Computed values

PtTi2Se2Te4 [P-6m2, no. 187] was studied in vdW-DF, where its N(E) within ~0.2 eV of EF equals 0.688 states/eV per atom. Ti5W4Ir [P4/mmm, no. 123] was studied in r²SCAN, where its N(E) within ~0.2 eV of EF equals 1.190 states/eV per atom, its Voigt–Reuss–Hill shear modulus equals 57.97 GPa, its polycrystalline Young's modulus (Hill) equals 159.3 GPa, its elastic constant C11 equals 274.6 GPa, its elastic constant C12 equals 193.9 GPa and its elastic constant C13 equals 169.0 GPa. CaPt2GaSi [P4/nmm, no. 129] was studied in MACE-MPA-0 (machine-learned potential), where its elastic constant C44 equals 30.72 GPa, its Poisson's ratio νH in the Hill approximation equals 0.427, its polycrystalline longitudinal elastic wave velocity vl equals 3.526 km/s, its transverse elastic wave velocity in the polycrystal equals 1.258 km/s and its Debye temperature from elastic wave velocities equals 161.1 K. Within HSE, HgZn4SeTe4 [Cm] (at 3 GPa) is found to have an atomic volume of 27.3 Å3/atom. W2CrS4Se2 [P3m1] was studied in r²SCAN (remark: doubtful: it includes the strain energy of another functional's geometry), where its E_f equals -0.73 eV atom⁻¹. Within PET-OMat-S (machine-learned potential), YCr2Ge2 [I4/mmm, no. 139] is found to have a lowest zone-centre optic mode frequency (negative when imaginary) of -110.1 cm-1. Au3PS4 [P-43m, no. 215] was studied in DFT-LDA, where its N(E) within ~0.2 eV of EF equals 0.166 states/eV per atom. GaSbAl4N2P4 [Cm, no. 8] was studied in r²SCAN, where its directionally averaged hole effective mass (harmonic mean) equals 0.821 m0. LiBaSrO6At [F-43m] was studied in PET-MAD-S 1.6 (machine-learned potential), where its lowest zone-centre optic mode frequency (negative when imaginary) equals 64.78 cm-1. Within r²SCAN, rock salt InP (-1% isotropic strain within the (001) plane) is found to have an atomic volume of 20.5 Å3/atom. Experimentally, unstrained InP (F-43m) has a volume of 25.03 Å³/atom (diffraction). V2MoGe2 [P4/mbm, no. 127] was studied in GGA-PBEsol, where its bulk modulus B0 equals 195 GPa. Within rev-vdW-DF2, B2 PdAl [Pm-3m, no. 221] (uniaxially strained by -0.5% along [111]) is found to have an atomic volume of 14.3 Å3/atom.